{"compound": "ZnMgO2", "space_group": "No. 160", "system": "-1.5% biaxial strain parallel to (0001)", "method": "PET-MAD-S 1.6+D3(BJ) (machine-learned potential)", "elastic strain energy [meV atom⁻¹]": 4.213, "mean in-plane normal stress in the tension-positive convention [GPa]": -4.000}
{"compound": "ZB GaAs", "system": "uniaxially strained by -4.5% along [111]", "experiment": "unstrained GaAs (F-43m): volume 22.59 Å³/atom (diffraction)", "method": "MS2", "atomic volume [Å³ per atom]": 22.4}
{"compound": "fluorite MgF2", "experiment": "MgF2 (P42/mnm): volume 10.88 Å³/atom (diffraction)", "method": "PBE", "atomic volume [Å³ per atom]": 10.4}
{"compound": "TiTaGe2", "space_group": "Cmmm", "method": "PET-OMat-S (machine-learned potential)", "minimum optical phonon frequency ω_min at the Γ point (imaginary modes negative) [1/cm]": -37.66}